Computed values

| formula | symmetry | case | method | remark | result | observed |
|---|---|---|---|---|---|---|
| K2SnGeBr6 | R3 | - | DFT (LDA) | - | average electron effective mass 0.26 m_0 | - |
| AlAgSe2 | P-4m2, no. 115 | - | PET-OMAD-S (machine-learned potential) | - | volume per atom 24 Å³/atom | AlAgSe2 (I-42d): volume = 23.83 Å³/atom (diffraction) |
| AlBNP | Pmm2 | -1.2% uniaxial strain along [001] | DFT-HSE06 | - | N(E) within ~0.2 eV of EF 0.139 states/eV per atom | - |
| Al3Co2Mg | P4/mmm, no. 123 | - | MACE-MPA-0 (machine-learned potential) | without LO-TO splitting | ω_max(Γ) 332 cm^-1 | - |